First-principles data

Ge4S2TeSe (space group No. 6), superlattice period 2 + 2 | DFT (LDA) | volume 22 Å³/atom
InI (space group Cmcm) | DFT (r2SCAN) | volume 38 Å³/atom; vs measured: volume = 37.20 Å³/atom (diffraction)
HfTiCN (space group No. 156), superlattice period 1 + 1 | MACE-MPA-0 (machine-learned potential) | volume 11 Å³/atom
CoCuGaAs (space group Pmn21) | DFT (PBE) | volume 14 Å³/atom
Fe2NiPtB4 (space group Pm), 1 + 1 superlattice | PET-OMat-S (machine-learned potential) | volume 9 Å³/atom
GaAlAsP (space group No. 6), superlattice period 1 + 1 | GFN1-xTB (tight binding) | volume 22 Å³/atom
Mo (space group Im-3m) | EAM (force field) | volume 16 Å³/atom; vs measured: volume = 15.57 Å³/atom (diffraction)
AlGaP2 (space group No. 115), superlattice period 3 + 3 | GFN1-xTB (tight binding) | volume 22 Å³/atom
GaBPSb (space group No. 156) | DFT (LDA) | volume 19 Å³/atom
CoNiGeSi (space group Pmn21), 2 + 2 superlattice | PET-OMat-S (machine-learned potential) | volume 13 Å³/atom
Cd2ZnHgSe2Te2 (space group No. 7), superlattice period 2 + 2 | DFT (PBE) | volume 31 Å³/atom
TaNbC (space group No. 156) | DFT (PBE) | volume 14 Å³/atom
Cu2InSb (space group No. 31) | DFT (LDA) | volume 17 Å³/atom
Cs2SnPbCl6 (space group No. 123), superlattice period 2 + 2 | PET-OMat-S (machine-learned potential) | volume 37 Å³/atom
PdCuSnBi (space group No. 156) | r²SCAN+rVV10 | volume 20 Å³/atom
ZrSnSe2S2 (space group No. 10), superlattice period 4 + 4 | PBE+D3(BJ) | volume 24 Å³/atom
Ta3Nb3C2N4 (space group Pmm2), 1 + 1 superlattice | DFT (PBEsol) | volume 11 Å³/atom
1T-HfS2 | PBE+D3(BJ) | volume 22 Å³/atom
Sc2O3 (space group No. 164) | PET-MAD-S 1.6 (machine-learned potential) | volume 11 Å³/atom; vs measured: Sc2O3 (Ia-3): volume = 11.89 Å³/atom (296 K, diffraction)
BaAl4 (space group No. 139) | DFT (PBEsol) | volume 23 Å³/atom
MgZnS2 (space group No. 156) | MACE-MPA-0 (machine-learned potential) | volume 22 Å³/atom
Li2SrTaNbO7 (space group No. 123), superlattice period 2 + 2 | SevenNet-l3i5 (machine-learned potential) | volume 12 Å³/atom
Fe4Co (space group No. 87) | SevenNet-l3i5 (machine-learned potential) | volume 12 Å³/atom
SrBaZr2O6 (space group No. 123) | MACE-MPA-0 (machine-learned potential) | volume 15 Å³/atom
L10 AgPd, superlattice period 1 + 1 | EAM (force field) | volume 16 Å³/atom
PdPtAu2 (space group No. 187), superlattice period 1 + 1 | DFT (LDA) | volume 16 Å³/atom
La2MnCoGe2 (space group P-4m2) | SevenNet-l3i5 (machine-learned potential) | volume 21 Å³/atom
Fe4PdPtNi2 (space group No. 123), superlattice period 1 + 1 | EAM (force field) | volume 12 Å³/atom
ZrTiSi2 (space group No. 11), superlattice period 2 + 2 | DFT (PBEsol) | volume 16 Å³/atom
hexagonal La2O3 (space group No. 164) | DFT (r2SCAN) | volume 16 Å³/atom; vs measured: La2O3 (Ia-3): volume = 18.62 Å³/atom (diffraction)
In3AlAs4 (space group Cm) | PET-MAD-S 1.6 (machine-learned potential) | volume 27 Å³/atom
Pd2GeSi (space group No. 26) | PET-OMat-S (machine-learned potential) | volume 16 Å³/atom